With r2SCAN0, we obtain for SnCl$_{2}$ (space group P$\bar{3}$m1) a calculated band gap of 3.73 eV. In experiments on SnCl2 (Pnma), the band gap is 3.9 eV (300 K, diffuse reflectance).
With PBE, we obtain for LaSnAlTiO6 (space group F-43m) a calculated band gap of 2.01 eV.
Calculations on KRbSn$_{2}$O$_{3}$ (space group R$\bar{3}$m) with PBE yield a calculated band gap of 0.91 eV.
Calculations on SnGe$_{2}$SiO$_{8}$ (space group Cmm2) with r2SCAN yield a calculated band gap of 2.06 eV.